crystal	symmetry	case	expt.	functional	remark	result
cubic titanium(IV) carbide	-	Ce at the Ti position (Ce_Ti), substituted fraction x = 1/16	-	r2SCAN	-	lattice constant a 4.392 angstrom; doped-site bond distance d_avg, averaged over the 6 nearest neighbours 2.305 angstrom; volume change per atom 4.521 %
CsMnBr3	P63/mmc	-	a = 7.618, c = 6.519 Å (diffraction), density 4.3 g/cm³ (CsNiCl3 type, 298 K, pycnometry)	HSE06	not the ground state	lattice constant a 7.777 angstrom; unit-cell parameter c 6.606 angstrom; ρ 4.103 g/cm3; average nearest-neighbor distance ⟨dNN⟩ 2.938 angstrom; minimum nearest-neighbour distance 2.699 angstrom
ScNi₂Al₃	P6₃/mmc	Zn at the Ni position (Zn_Ni), substituted fraction x = 1/16	-	r2SCAN	-	lattice constant a 4.050 angstrom; unit-cell parameter c 12.53 angstrom; doped-site bond distance d_avg, averaged over the 7 nearest neighbours 2.653 angstrom; volume change per atom 0.817 %
Ba₂ScBiO₆	Fm3̄m	-	-	HSE06	-	lattice constant a 8.356 angstrom
Sc₂Te₃ (scandium sesquitelluride)	P1̄	-	-	r2SCAN	-	lattice constant a 7.181 angstrom; cell length b 7.181 angstrom; unit-cell parameter c 13.82 angstrom
ordered Hg₀.₂Zn₀.₈Te	R3m	-	-	r2SCAN	-	lattice constant a 4.382 angstrom; unit-cell parameter c 53.90 angstrom; ρ 6.115 g/cm3; average nearest-neighbor distance ⟨dNN⟩ 2.662 angstrom; minimum nearest-neighbour distance 2.638 angstrom
HfTaSe₂Te₂	P2/m	-	-	r²SCAN+D3(BJ)	-	lattice constant a 6.431 angstrom; cell length b 3.699 angstrom; unit-cell parameter c 6.620 angstrom
B20 RuGe	-	Li at the Ru position (Li_Ru), Li doping level: 6.25%	-	r2SCAN	-	lattice constant a 4.849 angstrom; doped-site bond distance d_avg, averaged over the 13 nearest neighbours 2.751 angstrom; volume change per atom -0.529 %
TaNb5Ir2	P-4m2	-	-	r2SCAN	-	lattice constant a 5.139 angstrom; unit-cell parameter c 5.166 angstrom
Zr₅Al₃N	P6₃/mcm	S at the N position (S_N), substituted fraction x = 1/4	-	r2SCAN	-	lattice constant a 8.214 angstrom; unit-cell parameter c 5.791 angstrom; doped-site bond distance d_avg, averaged over the 6 nearest neighbours 2.533 angstrom; volume change per atom 2.326 %
Nb₁₀Si₇	P3̄1m	As at the Si position (As_Si) (6-fold site), substituted fraction x = 1/14	-	r2SCAN	-	lattice constant a 7.694 angstrom; unit-cell parameter c 5.322 angstrom; doped-site bond distance d_avg, averaged over the 6 nearest neighbours 2.488 angstrom; volume change per atom 0.467 %
BaIr2PdGa4	R-3m	-	-	r2SCAN	-	lattice constant a 4.269 angstrom; unit-cell parameter c 28.89 angstrom; ρ 9.913 g/cm3; average nearest-neighbor distance ⟨dNN⟩ 2.662 angstrom; minimum nearest-neighbour distance 2.559 angstrom